Calculated properties

Ti$_2$GaN MAX phase, $\mathrm{Hf_{Ti}}$ defect, 1 out of 16 / optB88-vdW / density of states within about 0.4 eV of the Fermi level: 0.444 states/eV per atom
inverse perovskite Ti$_3$InN, $\mathrm{Rh_{Ti}}$ defect, 1 out of 24 / r2SCAN / substitution energy: 0.8 eV
WMnNi2 (I4/mmm), (100) surface, 3.5 Å film / PBEsol / mean distance to the nearest neighbour: 2.435 Å / distance between the film's outermost nuclei: 2.296 Å / shortest distance between two atoms: 2.382 Å
Ni$_2$Sn$_3$ (0001) (P6$_3$/mmc), thickness t = 6.2 Å / PET-OMat-S (machine-learned potential) / surface energy: 0.7 J/m²
Ag2HgSnSeSTe2 (Cm) / PBEsol / density: 6.436 g/cm³ / mean distance to the nearest neighbour: 2.578 Å / mean distance from Se to its 4 nearest neighbours: 2.642 Å / mean distance from S to its 4 nearest neighbours: 2.524 Å
H$_4$MnAs$_3$NS$_6$ (R3), $\mathrm{O_{N}}$ defect, 1 out of 4 / PBE0 (remark: doubtful: the k-mesh, or the interpolation on it, may be too coarse) / calculated widest gap near the Fermi level: 2.383 eV; vs measured: undoped H4MnAs3NS6 (R3): band gap 2.08 eV (optical absorption edge)
ordered HfTe$_{0.5}$Se$_{3.5}$ (Pm) / PET-OMAD-S (machine-learned potential) / volume: 24 Å³ per atom
wolframite-type MgWO$_4$ (001), thickness t = 9.9 Å / PBEsol / surface energy: 1.2 J/m²